With GFN1-xTB (tight binding), we obtain for As2 In4 N1 P1 (Pm) (+1.2% uniaxial strain along [010]) a V/N of 24.4 Å^3/atom.
Calculations on Al2 Li1 Na1 O4 (C2/m) with SevenNet-l3i5+D3(BJ) (machine-learned potential) yield a V/N of 8.8 Å^3/atom.
With r2SCAN, we obtain for manganese (Im-3m) a V/N of 10.9 Å^3/atom. Experiment gives Mn (I-43m) a volume of 12.20 Å³/atom (diffraction).
With AM05, we obtain for N2 Ti1 W1 (P4/mmm) a V/N of 9.6 Å^3/atom.
Calculations on Sr2ZrO4 (Pbam) (-0.5% biaxial strain in the (010) plane) with PBE yield a V/N of 15.3 Å^3/atom.
Calculations on Ge1 Hf2 O8 Zr1 (Cmmm) with PET-OMat-S (machine-learned potential) yield a V/N of 12.0 Å^3/atom.
Calculations on B2 P1 Sb1 (P3m1) with PBEsol yield a V/N of 14.6 Å^3/atom.
With MACE-MPA-0 (machine-learned potential), we obtain for Co2 Ni1 Ru1 Si4 (R-3m) (-2.4% uniaxial strain along [11-20]) a V/N of 11.2 Å^3/atom.
Calculations on MgCd3Zn4O8 (P3m1) (+2.25% biaxial strain in the (0001) plane) with PBE yield a V/N of 14.3 Å^3/atom.
With GFN1-xTB (tight binding), we obtain for Mo1 Nb2 Se8 W1 (Pmm2) (-1.5% uniaxial strain along [001]) a V/N of 18.2 Å^3/atom.
With SCAN, we obtain for Gd1 In1 Li2 (Fm-3m) a V/N of 20.0 Å^3/atom.
With PET-OMAD-S+D3(BJ) (machine-learned potential), we obtain for HZO (Pmmn) a V/N of 10.8 Å^3/atom.